Crystal; Symmetry; System; Functional; Remark; Result; experimental value
Ta3NbC4; Cmmm; -3% [010] uniaxial strain; MACE-MPA-0 (machine-learned potential); -; mean atomic volume 11.1 Å³ per atom; -
A15 Ta3Ge; Pm-3n; -; PET-OMat-S (machine-learned potential); -; B0 180 GPa; -
InGaN2; P4/mmm; -; DFT-PBEsol; -; B0 193 GPa; -
orthorhombic tridymite (silicon dioxide); C2221; biaxially strained by +0.75% in the (001) plane; HSE06@PBE; -; calculated direct gap Eg,dir 7.392 eV; unstrained SiO2 (P42/mnm): optical gap 8.75 eV (single crystal, 290 K, optical absorption threshold)
HfZrSnS6; -; atomically thin sheet, both in-plane lattice constants changed by -1.2%; MACE-MPA-0 (machine-learned potential); -; "strain-induced change in total energy 3.322 meV per atom; average in-plane stress σ2D (+ tensile, − compressive) -1.152 N/m"; -
Sr2HfRuO6; I4/m; -; optB86b-vdW; -; "DOS within ~0.2 eV of EF 0.276 states/eV per atom; spin polarization near the Fermi level -92.85 %; highest spin magnetic moment among all atomic sites 1.380 μB"; -
BaSr2Pb3O9; P-3m1; -; DFT-PBEsol; doubtful: it includes the strain energy of another functional's geometry; heat of formation -1.74 eV atom⁻¹; -
Ba2PbSnO6; P4/mmm; -0.5% [110] uniaxial strain; PET-OMAD-S (machine-learned potential); -; mean atomic volume 14.9 Å³ per atom; -
NbZr2W3N6; P3m1; -; MACE-MPA-0 (machine-learned potential); -; mean atomic volume 11.2 Å³ per atom; -
CdZn3S3Se; Cm; -; DFT (LDA); -; directionally averaged hole effective mass (harmonic mean) 0.310 m0; -
antimony(III) fluoride; Pm-3m; -; DFT-PBE; -; mean atomic volume 21.6 Å³ per atom; SbF3 (Ama2): volume 16.76 Å³/atom (diffraction)
PbSrHf2O6; Fm-3m; -; DFT-PBEsol; without LO-TO splitting; highest optical phonon frequency at Γ 868 1/cm; -